DFT results

We ran PBE on Pd3Ga [Pnma] and found that its magnetic moment is 0.0 μB per atom.

We ran r2SCAN on RbRu₂O₆ [Fd3̄m] and found that its volume is 14 Å³ per atom.

When Tl₂Al₄Te₉ [P1̄] is calculated with r2SCAN+rVV10, the volume is 32 Å³ per atom.

We ran r2SCAN on LiOsO3 [R-3] and found that its magnetic moment is 0.6 μB per atom.

When ThAsTe [P4/nmm] (no spin) is calculated with r2SCAN+rVV10, the shear modulus is 38.9 GPa and the Young's modulus is 101 GPa.

We ran r2SCAN+rVV10 on Mn₃Rh₃PdSn [R3m] and found that its density is 9.85 g/cm³, its cohesive energy is 5.01 eV/atom and its states at Fermi level is 0.185 per eV per atom.

We ran r2SCAN on LuTaO₄ [P2₁] and found that its density is 9.99 g/cm³ and its cohesive energy is 7.36 eV/atom. Measurements on LuTaO4 (phase not stated) find a density of 9.75 g/cm³.

When orthorhombic perovskite SrPbO₃ is calculated with an optimally tuned hybrid with spin-orbit coupling, the calculated band gap is 1.6 eV. As measured, SrPbO3 (Pnma) has a band gap of 1.76 eV (optical).

When LaGdPb [P6₃/mmc] is calculated with r2SCAN, the volume is 32 Å³ per atom.

When YbYH₃ [Fd3̄m] is calculated with r2SCAN, the volume is 14 Å³ per atom.

We ran rev-vdW-DF2 on Th2SeS3 [Pmn21] and found that its volume is 23 Å³ per atom.

When TiCoZnAl₄ [P4/mmm] is calculated with r2SCAN, the shear modulus is 86 GPa and the Young's modulus is 210 GPa.

When Cr2O5 [C2/m] is calculated with HSE06, the magnetic moment is 0.0 μB per atom.

When PrNi₅ [P6/mmm] is calculated with r2SCAN, the volume is 14 Å³ per atom. Experimentally, it has a volume of 14.12 Å³/atom (diffraction).

When Na₅AuAs₂ [R3̄m] is calculated with r2SCAN+rVV10, the energy given off on taking up O2 is 6.75 eV per molecule and the mass that the first step takes up as O2 is 10.4 %.

When KSnBr₅ [R32] is calculated with r2SCAN, the electronic permittivity by r2SCAN is 3.51.

When MgAuBr [P3̄m1] is calculated with HSE06, the calculated band gap is 0.7 eV.

When Pb2ThO4 [P4/nmm] is calculated with r2SCAN, the electronic permittivity is 5.48.

We ran r2SCAN on TbNiSb [P63/mmc] and found that its density is 8.89 g/cm³, its energy above competing phases is 104 meV/atom and its states at Fermi level is 0.40 per eV per atom.

When KBF4 [P3121] is calculated with r2SCAN, the formation energy is -3.2 eV per atom. In experiments on KBF4 (Pnma), the formation enthalpy is -1881.5 kJ/mol (298 K).

When Ba2LaNbO6 [R-3] is calculated with r2SCAN, the volume is 16 Å³ per atom. In the lab, Ba2LaNbO6 (C2/m) shows a volume of 16.10 Å³/atom (diffraction).

We ran r2SCAN on Hf9VIr3Si [P63/mmc] and found that its volume is 19 Å³ per atom.

When K3CoO4 [I-42m] is calculated with r2SCAN+U, the mass that the first step gives off as O2 is 3.3 %.

When CeZn6Al3 [P6/mmm] is calculated with r2SCAN, the density is 6.02 g/cm³, the energy above competing phases is 37 meV/atom, the cohesive energy is 2.58 eV/atom and the states at Fermi level is 0.37 per eV per atom.

When dolomite (CaMg(CO₃)₂) is calculated with PBE0, the magnetic moment is 0.0 μB per atom.

We ran HSE06 on LiBeAs [F-43m] and found that its volume is 14 Å³ per atom. In the lab, LiBeAs (P4/nmm) shows a volume of 14.57 Å³/atom (diffraction).

When SrMnIrO₆ [Pna2₁] is calculated with r2SCAN, the largest atomic moment is 2.37 μB and the magnetisation is 0.00 T.

We ran r2SCAN on Rb₂NaBiF₆ [Fm3̄m] and found that its magnetic moment is 0.0 μB per atom.

When the (110) surface of antiperovskite Ba3SnO [Pm-3m] is calculated with PBE, the work function is 1.6 eV.

When BaSr₃O₄ [Pm3̄m] is calculated with r2SCAN, the magnetic moment is 0.0 μB per atom.

We ran r2SCAN on C14 MgCo₂ [P6₃/mmc] and found that its largest atomic moment is 1.87 μB, its magnetisation is 0.94 T, its size of the spin polarisation at Fermi level is 61 % and its lead of parallel spins over the best other order is 67 meV per magnetic atom.

We ran PBE0 on Pb2CdF6 [I4/mmm] and found that its calculated least direct gap is 5.72 eV, its density is 7.40 g/cm³ and its energy above competing phases is 24 meV/atom.